With PBEsol, we obtain for Sn2HfZrO6 (R3m) (remark: doubtful) a mean bond length between the Sn site and its 3 nearest neighbours of 2.242 Å.
With MACE-MPA-0 (machine-learned potential), we obtain for Pt4InGa (P-6m2) a second-order elastic constant C44 of 13.10 GPa.
Calculations on Ba2TiPbO6 (Amm2) (+3% biaxial strain in the (001) plane, other dimensions held) with r2SCAN yield a calculated energy gap of 0.56 eV.
Calculations on CdZnAsBr (R3m) with r2SCAN0 yield a calculated direct gap E_g,dir of 0.743 eV.
With r2SCAN, we obtain for RbNiCl3 (P63/mmc) (-0.75% biaxial strain in the (0001) plane) a magnetization M of 0.40 μB per atom.
With PBEsol, we obtain for BeZn3S4 (P3m1) (remark: without LO-TO splitting) a highest phonon wavenumber at q = 0 (without LO–TO splitting) of 582 cm⁻¹.
Calculations on Al2O3 (R3m) (+1.5% biaxial strain in the (0001) plane, other dimensions held) with HSE06@PBE yield a calculated direct gap E_g,dir of 5.715 eV. Measurements on unstrained Al2O3 (sapphire, R-3c) find a band gap of 8.86 eV (perpendicular orientation).
With LDA, we obtain for BaFe2SnO6 (R3) a max. atomic spin moment m_s of 3.547 μ_B.
With LDA, we obtain for wurtzite InP a volume per atom of 24.7 Å³ per atom. In the lab, InP (F-43m) shows a volume of 25.03 Å³/atom (diffraction).
With PET-OMAD-S (machine-learned potential), we obtain for CaGa2Se4 (I-4) a bulk modulus K of 27 GPa.
With r2SCAN, we obtain for Cd4Sb2O (I4/mmm) a calculated energy gap of 0.00 eV.
With PBE, we obtain for YSc2InN4 (P2/m) a hole effective mass m_h* harmonically averaged over directions of 0.405 m_0, a G_H of 115.9 GPa, a Hill-averaged Young's modulus of 285.0 GPa, a ν_VRH of 0.229 and a longitudinal sound velocity v_l (polycrystalline) of 7.605 km s⁻¹.
Calculations on MgCoO2 (R-3m) (at 6 GPa) with vdW-DF2 yield a magnetization M of 0.75 μB per atom.
Calculations on Fe (Fm-3m) with PBEsol (remark: doubtful) yield a volume per atom of 9.8 Å³ per atom. In the lab, Fe (Im-3m) shows a volume of 11.70 Å³/atom (8 K, diffraction).
With r2SCAN, we obtain for Lu2CoO4 (Pnma) a max. atomic spin moment m_s of 2.580 μ_B.
With PBEsol, we obtain for Ta3VS10 (Amm2) a formation energy per atom of -0.56 eV per atom.
Calculations on spinel ZnIn2O4 (Fd-3m) with SevenNet-l3i5 (machine-learned potential) yield a longitudinal sound velocity v_l (polycrystalline) of 5.816 km s⁻¹, a v_t (polycrystal) of 2.982 km s⁻¹ and a Debye temperature from elastic constants of 419.9 K.
Calculations on alpha-Sn (Fd-3m) with revTPSS (remark: doubtful) yield an electronic DOS in a window of about ±0.2 eV centered on the Fermi energy of 0.076 states/eV per atom.
Calculations on CuPt-ordered Ga2PAs (R3m) with LDA yield a volume per atom of 20.9 Å³ per atom.
With PBE, we obtain for GeIn2S2Te2 (Imm2) an electronic DOS in a window of about ±0.2 eV centered on the Fermi energy of 0.233 states/eV per atom.
Calculations on Sc3Tl (Pm-3m) with PBE yield a calculated energy gap of 0.00 eV.
With PBEsol, we obtain for MgZnO2 (R3m) an a-axis length of 3.231 Å, a c lattice constant of 31.52 Å, a mass density of 4.253 g cm⁻³, an average nearest-neighbour interatomic distance of 1.972 Å, a shortest O nearest-neighbour distance of 1.965 Å and a maximum distance from O to its first-shell neighbors of 1.982 Å.
Calculations on Mg4SeTe3 (P3m1) with LDA yield a total (electronic + ionic) dielectric constant of 7.9.
With SevenNet-0 (machine-learned potential), we obtain for In2GaP3 (I-4m2) (-2% biaxial strain in the (001) plane) (remark: without LO-TO splitting) a highest phonon wavenumber at q = 0 (without LO–TO splitting) of 334 cm⁻¹.
Calculations on CoAuGa3 (P3m1) with PBEsol yield an electronic DOS in a window of about ±0.2 eV centered on the Fermi energy of 0.242 states/eV per atom.
With PBE, we obtain for NbWO4 (Cmmm) (+2.4% biaxial strain in the (001) plane, other dimensions held) an average nearest-neighbour interatomic distance of 2.048 Å, a shortest W nearest-neighbour distance of 2.013 Å and a maximum distance from W to its first-shell neighbors of 2.074 Å.
With LDA, we obtain for Ag2Ga2SeS3 (P1) (P1 order with 50% unlike pairs) (remark: doubtful: it includes the strain energy of another functional's geometry) a ΔE relative to the C2 configuration of 140.7 meV per atom.
Calculations on RuFeTe4 (P2/m) (+2% uniaxial strain along [010]) with LDA yield a maximum distance from Fe to its first-shell neighbors of 2.552 Å and a mean lateral strain ε_lat of -0.494 %.
Calculations on Pb2SSe (Pmmn) with MACE-MPA-0 (machine-learned potential) yield a G_H of 22.33 GPa, a Hill-averaged Young's modulus of 57.77 GPa, a ν_VRH of 0.293, a longitudinal sound velocity v_l (polycrystalline) of 3.174 km s⁻¹, a v_t (polycrystal) of 1.716 km s⁻¹ and a Debye temperature from elastic constants of 186.1 K.
With MACE-MPA-0 (machine-learned potential), we obtain for Ag4CuNiIn2 (Pmm2) (remark: without LO-TO splitting) a highest phonon wavenumber at q = 0 (without LO–TO splitting) of 166 cm⁻¹.
Calculations on In6GaAlN8 (Pm) (-1.5% biaxial strain in the (001) plane) with PBE yield a volume per atom of 14.5 Å³ per atom.
With SevenNet-l3i5+D3(BJ) (machine-learned potential), we obtain for HfZrS4 (P-3m1) (+4.5% biaxial strain in the (0001) plane) a volume per atom of 23.2 Å³ per atom.